AlCu2GaO4 (Pnnm), (001) biaxial strain, ε = -4.5%
functional: PBEsol
atomic volume: 9.9 Å3/atom

CrN2Nb (P4/mmm), uniaxially strained by -1.5% along [100]
functional: PBEsol
atomic volume: 9.6 Å3/atom

Al6Cu2Rh (I4/mmm), P = 3 GPa
functional: LDA
atomic volume: 15.2 Å3/atom

1T-HfS2 (P-3m1)
functional: optB88-vdW
atomic volume: 22.3 Å3/atom

orthorhombic perovskite BaO3Ti, uniaxially strained by +1.5% along [100]
functional: rigid-ion Morse (force field)
remark: doubtful
atomic volume: 12.9 Å3/atom
experiment: unstrained BaO3Ti (Amm2): volume = 12.85 Å³/atom (diffraction)

ClGa2P (P-6m2)
functional: LDA
atomic volume: 26.4 Å3/atom

MgCu2SiSe4 (Pmn21)
functional: r2SCAN
atomic volume: 21.9 Å3/atom
experiment: volume = 21.98 Å³/atom (293 K, diffraction)

AlCo2Ti (P4/mmm)
functional: r2SCAN
atomic volume: 12.4 Å3/atom